Crystal	Symmetry	Case	Method	Mean atomic volume [A^3/atom]	lab value
SiO₂	I4̄2d, #122	uniaxial [110] strain of +2%	DFT-PBEsol	15	unstrained SiO2 (P3221): volume = 12.56 Å³/atom (diffraction)
Ta₂RhCu	P4/mmm, #123	-	DFT-r2SCAN	15	-
CsRbAg₂S₂	P4mm, #99	-	PBEsol+D4	25	-
La3LuS6	P3m1	-	DFT-r2SCAN	26	-